Calculated properties

Within PET-MAD-S 1.6 (machine-learned potential), SnCu2MgTe4 [I-4] (remark: without LO-TO splitting) is found to have a highest zone-center phonon of 257 cm-1.
Within LDA, SeOF2 [P1] (at 3 GPa) (remark: without LO-TO splitting) is found to have a highest zone-center phonon of 829 cm-1.
Within HISS, rocksalt CdS (-1% biaxial strain in the (110) plane) (remark: without LO-TO splitting) is found to have a highest zone-center phonon of 150 cm-1. In experiments on CdS (F-43m), the highest zone-centre phonon is 246 cm⁻¹ (film, 4.1 nm, 100 K, in situ resonant Raman).
Within HSE06, Ag2Pt5Pd [Immm] (remark: without LO-TO splitting) is found to have a highest zone-center phonon of 217 cm-1.